| Formula | Space group | Functional | Volume [Å³/atom] | experimental value |
|---|---|---|---|---|
| calcium yttrium oxide Ca3YO4 | I4/mmm | HSE06 | 14 | - |
| La2ZnSiO6 | P-1 | PBEsol | 14 | - |
| Heusler Fe2VGe | - | r2SCAN | 12 | - |
| calcium metagermanate perovskite | Pnma | HSE06 | 10 | volume 10.32 Å³/atom (diffraction) |
| AlGe8P | Imm2 | B3LYP | 24 | - |
| Cd3ZnTe4 | P-43m | r2SCAN+rVV10 | 33 | - |
| LaFe6Pt2TlSb24 | R-3 | r2SCAN | 23 | - |
| Lu2CO | P4/mmm | r2SCAN | 14 | - |
| Y6Al2CH | Fm-3m | r2SCAN | 22 | - |
| PdSi2O5 | Pnma | HSE06 | 20 | - |
| Co5Si2B | I4/mcm | r2SCAN | 10 | - |
| BaAg2SiS4 | I-42m | r2SCAN | 23 | - |
| NaLiBrCl | R3m | r2SCAN | 27 | - |
| tetragonal barium carbide | - | rev-vdW-DF2 | 23 | - |
| W4Mo3Te6S8 | P-6 | r2SCAN+rVV10 | 23 | - |
| PtGeIr2S4 | Cc | r2SCAN | 17 | - |
| BeS | Imm2 | r2SCAN | 16 | - |
| K3BaCoHf4O12 | P3m1 | r2SCAN+rVV10 | 13 | - |
| NiPt2Al6 | P-3m1 | PBEsol | 16 | - |
| ordered HfTe0.5Se0.5 | P-6m2 | r2SCAN+rVV10 | 21 | - |
| Pb2Bi intermetallic | P-3m1 | optB86b-vdW | 31 | - |
| Ni4Be8Ge | I4/m | r2SCAN | 9 | - |
| RuSi3B4C3 | P3m1 | r2SCAN | 10 | - |
| LiGeN | R3m | HSE06+D3 | 12 | - |
| LiGa2AsS2 | I-4m2 | r2SCAN | 21 | - |
| PdBe2 intermetallic | P6_3/mmc | r2SCAN | 10 | - |
| lithium manganese fluoride LiMnF3 | R3c | r2SCAN+U | 11 | - |
| perovskite CaNbO3 | - | r2SCAN+rVV10 | 12 | - |
| bismuth copper selenide BiCuSe2 | R-3m | r2SCANh | 22 | - |
| magnesium tungsten molybdenum nitride MgWMoN4 | P2/m | r2SCAN | 10 | - |
| Heusler Rh2MnGe | - | r2SCAN | 14 | - |
| strontium molybdenum oxide SrMo2O7 | C2/c | r2SCAN | 29 | - |